According to GGA-PBEsol, V_Zn^0 (site 1 of 6) in monoclinic Zn2SeTe (space group No. 6) (24-atom cell) (remark: doubtful: the moment doesn't fit the electron count, so bands are partly filled on this k-mesh) has a calculated largest energy gap near the Fermi level of 1.070 eV and a calculated E_LUMO − E_HOMO of 0.000 eV. In the lab, undoped ZnSe0.5Te0.5 (alloy, F-43m) shows a band gap of 2.12 eV.
According to RPBE, Co3Cu (space group Pm-3m) has a net spin moment of 1.3 μB per atom.
At the GGA-PBE level, the (0 1 0) face of monoclinic Ti2SiGe (space group No. 12) (3.7 Å film) shows a WF of 3.8 eV.
At the GGA-PBE level, the (0 1 0) face of monoclinic InGa2Sb3 (space group No. 8) (20.2 Å film) shows a VBM depth below vacuum of 4.5 eV.
At the PBEsol+D3(BJ) level, a sheet of In2AlGaSe4 shows an E_vac − E_CBM of 3.8 eV.
At the GGA-PBEsol level, rhombohedral PbSnSTe (space group No. 160) shows an atomic volume of 28 Å^3/atom.
According to GGA-PBE, V_Cd^0 in zincblende cadmium selenide (space group No. 216) (32-atom cell) has an average outward displacement of the defect's nearest neighbors of -0.170 Å and a largest displacement of a host atom of 0.170 Å.
At the r2SCAN+D3(BJ)-ATM level, the (0 1 0) face of monoclinic TiMoAl6 (space group No. 12) (7.6 Å film) (remark: doubtful: it includes the strain energy of another functional's geometry) shows an E_surf of 2.2 J/m^2.
At the PW91 level, trigonal InAlN2 (space group No. 156) shows a mh* (harmonic average over directions) of 0.383 m_e.
According to PET-MAD-S 1.6 (machine-learned potential), the (0001) face of hexagonal LuAl3 (space group No. 194) (6.9 Å film) has an E_surf of 1.3 J/m^2.
At the PBE+rVV10L level, a neutral Hf interstitial in monoclinic HfO2 (space group P21/c) (24-atom cell) shows a calculated largest energy gap near the Fermi level of 2.202 eV and a calculated E_LUMO − E_HOMO of 0.307 eV. Experimentally, undoped HfO2 (P21/c) has a band gap of 5.9 eV.
According to HSE06@PBE, the (11-20) face of trigonal LN (10.1 Å film) has a calculated band gap Eg of 5.1 eV. In the lab, bulk LiNbO3 (R3c) shows an optical gap of 3.85 eV (single crystal, congruent composition, absorption edge at 322 nm).
According to HSE, the (11-20) surface of HgZnTe2 (space group R3m) (8.9 Å film) has an E_vac − E_CBM of 3.7 eV.
According to r2SCAN+D3(BJ)-ATM, the (0 0 1) face of monoclinic GeSnO4 (space group No. 14) (7.7 Å film) has an E_vac − E_CBM of 5.9 eV.
At the SevenNet-0+D3(BJ) (machine-learned potential) level, a two-dimensional structure of trigonal HfSSe (space group No. 156) (1 layer) shows an energy of cleavage of 0.4 J/m^2.
At the GGA-PBEsol level, the (1 1 0) face of D03 Fe3Ga (space group No. 225) (4.0 Å film) shows a near-Fermi-level density of states (DOS, window half-width ≈ 0.2 eV) of 1.041 states/eV per atom, a spin polarization around the Fermi energy of -54.41 % and a largest single-site spin moment (m_max) of 2.615 Bohr magnetons.
At the r²SCAN level, a two-dimensional structure of SiGe5P6 shows an average nearest-neighbor distance of 2.319 Å, a thickness between the outermost atoms of 4.831 Å, a lattice parameter along the a axis of 3.602 Å, a b-axis length of 21.14 Å, a mean interatomic distance between germanium and its 4 nearest neighbouring atoms of 2.368 Å and a mean interatomic distance between silicon and its 4 nearest neighbouring atoms of 2.306 Å.
According to GFN1-xTB (tight binding), cubic Ge31P (space group No. 217) has a near-Fermi-level density of states (DOS, window half-width ≈ 0.4 eV) of 0.205 states/eV per atom.
According to GGA-PBEsol, Si_Ga in cubic gallium(III) nitride (1 in 16) has a substitution energy E_sub of -0.1 eV.
According to HSE, the (0 1 0) face of monoclinic Al4P2AsSb (space group No. 8) (4.1 Å film) has a calculated band gap Eg of 2.7 eV.
According to GGA-PBEsol, V_Zn^0 in tetragonal Zn2SiO4 (zinc silicate) (space group No. 122) (28-atom cell) has an average outward displacement of the defect's nearest neighbors of 0.100 Å and a largest displacement of a host atom of 0.116 Å.
At the GGA-PBE level, tetragonal TiO2 (titania) (space group No. 137) (remark: doubtful) shows a mh* (harmonic average over directions) of 1.175 m_e. Experimentally, TiO2 (anatase, I41/amd) has a hole mass of 0.8 m_e (298 K).
At the r²SCAN level, V_Si^0 (site 1 of 2) in tetragonal YSi2TaO8 (space group No. 82) (24-atom cell, from the pure elements) shows a ΔEf of 13.9 eV.
At the HSE level, the (10-11) surface of ScInO3 (space group R-3) (13.2 Å film) shows an E_vac − E_CBM of 3.1 eV.